DFT results

| crystal | symmetry | theory | remark | energy of formation [eV per atom] | measured |
|---|---|---|---|---|---|
| antimony pentaselenide | No. 12 | DFT (LDA) | doubtful: it includes the strain energy of another functional's geometry | -0.06 | - |
| BaAg2SiS3Se | P21 | DFT-HSE06 | - | -1.01 | - |
| AgNi<sub>2</sub>Mo | No. 123 | WC | doubtful: it includes the strain energy of another functional's geometry | 0.07 | - |
| Sn2Ge3Te5 | Immm | PET-OMAD-S (machine-learned potential) | - | -0.17 | - |
| In2Ga4AsPSb4 | Cm | PET-OMAD-S (machine-learned potential) | - | -0.09 | - |
| Ru<sub>2</sub>TaMg | No. 225 | DFT-r2SCAN | - | -0.39 | - |
| strontium hydride fluoride | No. 129 | DFT-PBEsol | - | -2.26 | - |
| Bi<sub>2</sub>SbGaTe<sub>6</sub> | No. 160 | r2SCAN+D3(BJ) | - | -0.20 | - |
| Ge<sub>6</sub>H<sub>16</sub>O<sub>4</sub>P<sub>2</sub> | No. 2 | HSE06+D3(BJ) | doubtful: it includes the strain energy of another functional's geometry | -0.31 | - |
| MgCs<sub>2</sub>GeS<sub>4</sub> | No. 121 | DFT-PBEsol | - | -1.04 | - |
| SnVNb<sub>2</sub>Se<sub>8</sub> | No. 156 | rev-vdW-DF2 | - | -0.63 | - |
| Pd<sub>2</sub>Pt<sub>5</sub>Mg | No. 139 | DFT-HSE06 | - | -0.40 | - |
| PbSc<sub>2</sub>Sb | No. 63 | DFT-PBEsol | - | -0.70 | - |
| Ti3NbAl12 | Im-3m | OFR2 | doubtful: it includes the strain energy of another functional's geometry | -0.37 | - |
| Ag3Sn | P63/mmc | SCAN+rVV10 | - | 0.00 | Ag3Sn (Pmmn): formation enthalpy -18.8 kJ/mol, or -0.0486 eV per atom (extrapolated from measurements at 327 to 427 K, at 298 K, by electromotive force measurements) |
| titanium triselenide | No. 63 | rev-vdW-DF2 | - | -0.86 | - |
| 1T-WSe2 | P-3m1 | DFT (LDA) | doubtful: it includes the strain energy of another functional's geometry | -0.33 | WSe2 (P63/mmc): formation enthalpy -0.6402 eV/atom (298 K) |
| BeGePSb | No. 9 | DFT-HSE06 | - | -0.14 | - |
| CsGeSbI6 | P312 | DFT-HSE06 | - | -0.73 | - |
| NbCo2Pt | Fm-3m | LAK | - | -0.25 | - |
| PdInSn | R3m | DFT-r2SCAN | - | -0.19 | - |
| RhIr<sub>3</sub>CaSr | No. 166 | LAK | doubtful: it includes the strain energy of another functional's geometry | -0.44 | - |
| Nb<sub>7</sub>Hf<sub>2</sub>C<sub>6</sub> | No. 1 | r2SCAN+SOC | doubtful: it includes the strain energy of another functional's geometry | -0.77 | - |
| Tl<sub>2</sub>PdF<sub>5</sub> | No. 123 | OFR2 | doubtful: it includes the strain energy of another functional's geometry | -1.59 | - |